First-principles data

With PET-OMat-S (machine-learned potential), we obtain for a neutral Si-on-Sn antisite in SnGeSi in P-3m1 (24-atom cell, from the pure elements) a formation enthalpy of -0.15 eV. Calculations on intermetallic CoNi in #166 with r2SCAN meta-GGA yield a mean density of states in a window of roughly ±0.2 eV centred on EF of 0.967 states/eV per atom, an average vF of 3.380 10⁵ m/s, a near-EF spin polarization of -72.18 % and a maximum spin magnetic moment on a single atom of 1.907 μ_B. Experiment gives CoNi (alloy, Fm-3m) an ordered moment of 1.8 μB (for Co, neutron diffuse scattering). With HSE06 hybrid DFT, we obtain for a neutral Zn vacancy (5-fold site) in La2PtZn3Ga4 in P-4m2 (40-atom cell) a mean density of states in a window of roughly ±0.4 eV centred on EF of 0.385 states/eV per atom. With r2SCAN meta-GGA, we obtain for a silicon-for-gallium substitution (SiGa) (site 4 of 4) in scandium gallium aluminum nitride ScGa4Al3N8 in #8 (1/8 substitution) a length of lattice vector a of 11.67 angstrom, a unit-cell edge length b of 3.173 angstrom, a unit-cell edge length c of 11.02 angstrom, a mean dopant–neighbour distance over the 4 closest atoms of 1.775 angstrom and a volume change per atom of -0.994 %.